DFT results

crystal  symmetry  case  lab value  functional  remark  result
CaMgSi2P4  I-4  (100) surface, 15.8 Å film  -  r2SCAN  doubtful: it includes the strain energy of another functional's geometry  surface energy 0.88 J/m²
InTl4Br5 (100) surface  I4/m  10.3 Å thick film  -  PBEsol  -  surface energy 0.11 J/m²
AlNiYb (10-10) surface  P-62m  22.8 Å thick film  -  r2SCAN+rVV10  doubtful: it includes the strain energy of another functional's geometry  surface energy 1.59 J/m²
PbAgSeF (101) surface  P4/nmm  11.2 Å thick film  -  PBEsol  -  electron affinity 4.13 eV
Hf2BTe  R-3m  neutral Te-on-B antisite defect (Te_B), 28-atom supercell, referenced to the pure elements  -  SevenNet-0 (machine-learned potential)  -  defect formation energy 0.36 eV
KSb2Se4  P-1  S substituting for Se (site 1 of 4), 1 in 16  -  B1WC  -  theoretical widest gap near the Fermi level 1.700 eV; theoretical gap between filled and empty levels 1.700 eV
Zn4HgSeTe4 (11-20) surface  R3m  6.4 Å thick film  -  HSE06  -  electron affinity 3.48 eV
SnYMg2N  P4/mmm  -  -  TM  -  density of states within about 0.4 eV of the Fermi level 0.099 states/eV per atom
SnCs2Cl4Br2  I4/mmm  neutral native Cl interstitial (Cl_i), 36-atom supercell, referenced to the pure elements  -  PET-OMat-S (machine-learned potential)  -  defect formation energy 0.85 eV
Pt4La  I4/mmm  -  -  PBEsol  -  volume 18.6 Å³ per atom
Al3Ni2U  Cmmm  -  -  SOGGA11  doubtful: the run may have ended in a false, metastable or unconverged electronic or spin state  density of states within about 0.4 eV of the Fermi level 1.375 states/eV per atom; largest spin moment on one atom 0.001 μB
PdWNb6 (100) surface  I4/mmm  11.4 Å thick film  -  r2SCAN  -  work function 4.35 eV
In3AuCa3Ge2 (10-10) surface  P-62m  19.0 Å thick film  -  r2SCAN+SOC  -  theoretical band gap 0.00 eV
Al4Ni2CoIr  I4mm  -  -  PBEsol  -  volume 12.1 Å³ per atom
MnSrP  P4/nmm  neutral Sr vacancy defect (Vac_Sr), 24-site supercell  -  PBEsol  -  density of states within about 0.4 eV of the Fermi level 0.694 states/eV per atom; spin polarisation near the Fermi level -23.24 %; net spin moment of the cell 12.71 μB; largest spin moment on one atom 1.543 μB
beta-Ga2Se3  Cc  Ir substituting for Ga (site 1 of 2), 1 in 12  -  PET-OMat-S (machine-learned potential)  -  substitution energy 2.96 eV
caesium lead triiodide (CsPbI3)  Cmcm  -  CsPbI3 (Pnma): formation enthalpy = -538.9 kJ/mol (solution calorimetry in DMSO)  PBEsol  -  energy of formation -1.19 eV per atom
CuAg4La5  P4/mmm  -  -  vdW-DF-cx  -  density of states within about 0.2 eV of the Fermi level 1.126 states/eV per atom
Al5Mo  R-3c  Si substituting for Al (Si_Al) (next to 9 Al and 3 Mo), 1 out of 40  -  r2SCAN+SOC  doubtful: it includes the strain energy of another functional's geometry  substitution energy 0.75 eV
ZrSr2O4  Pbam  -  -  PBEsol  -  energy of formation -3.20 eV per atom
NiCo2Fe (11-20) surface  R3m  3.7 Å thick film  -  PBEsol  -  net moment 1.79 μB per atom
NaKCs6S4  I-42m  -  -  PBEsol  -  mean electron mass 0.35 electron masses
Ni4La2MgSb3  P-4m2  neutral La vacancy defect (Vac_La), 30-atom supercell, referenced to the pure elements  -  LDA  doubtful: it includes the strain energy of another functional's geometry  defect formation energy 4.22 eV
Fe3Co  P4/nmm  -  -  SevenNet-l3i5 (machine-learned potential)  -  volume 11.8 Å³ per atom